Computed values

[PBE] Ga₃AlN₂P₂ in P3m1, under biaxial strain of +1% in the (112̄0) plane: density of states within about 0.2 eV of the Fermi level = 0.090 states/eV per atom
[SevenNet-0 (machine-learned potential)] Co2Ni3Cu3 in P4mm: lowest optical phonon at the zone centre (negative if imaginary) = 62.03 cm⁻¹
[GW (G0W0@PBE)] tetragonal lead titanate, under biaxial strain of +0.8% in the (001) plane: theoretical smallest direct gap = 3.585 eV
[PBE] In3AlN4 in P3m1: volume = 15 Å³ per atom
[PBE] Ba2LaTaO6 in Fm-3m: theoretical smallest direct gap = 3.532 eV
[r2SCAN] 2H-gallium antimonide: shear modulus (Hill average) = 33.07 GPa, Young's modulus (Hill average) = 82.36 GPa, elastic constant C11 = 100.9 GPa, elastic constant C12 = 37.13 GPa, elastic constant C13 = 21.36 GPa [experiment: GaSb (F-43m): Young's modulus 85 GPa (polycrystal, 298 K); GaSb (zincblende, F-43m): shear modulus 35.4 GPa (isotropic polycrystal average)]
[PBE+U] Mn₂TeSe₂O₈ in C2/c: net magnetic moment = 0.0 μB per atom
[MEAM (force field)] B2 PtAl in Pm3̄m (remark: without LO-TO splitting): highest zone-center phonon frequency = 353 cm⁻¹
[PBE] Hf₃ZrO₈ in P4̄m2, at a pressure of 12 GPa: theoretical smallest direct gap = 4.424 eV
[PBE] Nb₃W₂Mo in P3m1, ε_[112̄0] = +0.8%, uniaxial: lattice constant a = 4.569 Å, lattice constant c = 5.591 Å, density = 12.13 g/cm³, mean distance to the nearest neighbour = 2.778 Å, shortest distance from W to its first shell of neighbours = 2.774 Å, longest distance from W to its first shell of neighbours = 2.817 Å
[HSE06@PBE] rutile germanium dioxide in P4₂/mnm, ε_[001] = -0.75%, uniaxial: theoretical band gap = 3.5 eV [experiment: unstrained GeO2 (rutile, P42/mnm): band gap 4.6 eV (single crystal, spectroscopic ellipsometry)]
[BLYP] Ti₂CuAl in P4/mmm (remark: doubtful: it includes the strain energy of another functional's geometry): formation energy = -0.2 eV per atom
[PBEsol] KLaHfTiO₆ in F4̄3m (remark: doubtful): mean electron effective mass = 0.60 electron masses
[optB88-vdW] VMoC in P3m1, under biaxial strain of -1% in the (112̄0) plane: theoretical band gap = 0.0 eV [experiment: unstrained VMoC (hexagonal): band gap 0 eV (a metal, no gap)]
[LAK] HfTaSi2 in R-3m, +2% uniaxial strain along [11-20]: theoretical band gap = 0.0 eV
[rev-vdW-DF2] Mn₃GeO₄ in Cm, ε = +2% along [010], all other strain components zero: density of states within about 0.2 eV of the Fermi level = 0.437 states/eV per atom, spin polarisation near the Fermi level = 3.32 %, largest spin moment on one atom = 4.236 μB, energy relative to the unstrained cell = 2.303 meV/atom, uniaxial stress, positive in tension = 3.624 GPa
[LDA] Bi₂InSbS₆ in R3m: hole mass (harmonic mean over directions) = 0.428 m_e
[PET-MAD-S 1.6 (machine-learned potential)] Al₅Sb₃As₂ in I4̄m2: bulk modulus = 57 GPa
[PET-MAD-S 1.6 (machine-learned potential)] SiGe in R3m: volume = 21 Å³ per atom
[PBE] Co₆CdP₄ in P6̄m2: volume = 12 Å³ per atom
[PBEsol] CdZnSSe in P3m1, ε_[0001] = -2.4%, uniaxial: lattice constant a = 4.047 Å, lattice constant c = 6.567 Å, density = 5.148 g/cm³, mean distance to the nearest neighbour = 2.433 Å, shortest distance from Cd to its first shell of neighbours = 2.492 Å, longest distance from Cd to its first shell of neighbours = 2.568 Å
[LDA] ClF3 in Cmc21: volume = 12 Å³ per atom [experiment: ClF3 (P21/c): volume 16.09 Å³/atom (diffraction)]
[PBEsol] InAlN₂ in P3m1, biaxially strained by +2% in the (112̄0) plane, cell otherwise fixed (remark: doubtful): mean electronic relative permittivity = 6.820
[PET-OMat-S (machine-learned potential)] ScInN₂ in R3̄m (remark: without LO-TO splitting): highest zone-center phonon frequency = 545 cm⁻¹